We ran r²SCAN on Al4BaLa (No. 191) and found that its formation energy is -0.39 eV/atom.

We ran the study of a defect (r2SCAN, against HSE06's band edges) on H at an interstitial site in spinel magnesium indium sulfide and found that its defect's formation energy in mid-gap, under the growth that favours it is 1.09 eV.

We ran r²SCAN on a CoIr2P3Rh3(100) slab (No. 47) and found that its adsorption energy of N by r2SCAN is -0.71 eV, its adsorption energy of O by r2SCAN is -0.29 eV and its adsorption energy of N less that of O by r2SCAN is -0.42 eV.

When Cd-doped InP (2×10¹⁴ cm⁻³) under +0.5% strain is calculated with VASP (r2SCAN) (remark: the next with an even envelope), the splitting to the next level is 23.5 meV.

When a NbOsP(210) slab (No. 62) is calculated with PET-MAD, the adsorption energy of whole N2 by a learned potential, which relaxed the structures is -0.76 eV.

When an AgPdY2(331) slab (No. 225) is calculated with r²SCAN, the surface energy is 1.13 J/m2.

When LuO6SbSn (No. 33) is calculated with r²SCAN, the net magnetic moment is 0.00 μB/atom.

When an As4Cu3Mn4(101) slab (No. 121) is calculated with RPBE, the adsorption energy of H by RPBE is -0.18 eV, the adsorption energy of CH3 by RPBE is 1.10 eV and the adsorption energy of H less that of CH3 by RPBE is -1.29 eV.

When AcRh (Fm-3m) is calculated with r2SCAN+rVV10, the volume is 26.5 Å³/atom.

When B-doped Si (10^20.5 cm⁻³) grown at 1200 °C is calculated with VASP (PBEsol) (remark: in holes, at the solubility limit), the log10 of the doping limit per cm³ is 20.22.

We ran r²SCAN on Mo2O8RbSc (No. 164) and found that its net magnetic moment is 0.00 μB/atom.

We ran HSE06 defect energies in mass action on 4H-SiC, doped with 10^20.52 cm⁻³ Al, grown at 2200 °C with anion share 1 and 10^−1 bar of hydrogen (remark: hydrogen from H2 or its compound with the anion, whichever gives it the lower chemical potential) and found that its log10 of the holes per cm³ is 19.79, its log10 of the compensating charge per cm³ is 18.32 and its supersaturation is 0.229 eV.

We ran our DFT code (r2SCAN) on MoS2 with 10^19.8 niobium dopant atoms per cubic centimetre, synthesized at 1100 °C with the anion share set to 0.95 and found that its log10 of the holes per cm³ is 19.80, its acceptor level is 0.0980 eV, its log10 of the solubility per cm³ is 20.81 and its supersaturation is -0.640 eV.

When MoO8V2 (No. 31) is calculated with r2SCAN+rVV10, the density is 3.81 g/cm³, the energy above competing phases is 27 meV/atom and the cohesive energy is 5.84 eV/atom.

When AgS6ScSn2 (No. 12) is calculated with GGA-PBEsol, the calculated band gap is 0.35 eV.

Measurements on Ga2O3 (C2/m) find a volume of 10.44 Å³/atom (273 K, diffraction). We ran r²SCAN on corundum-type gallium(III) oxide and found that its volume is 9.6 Å³/atom.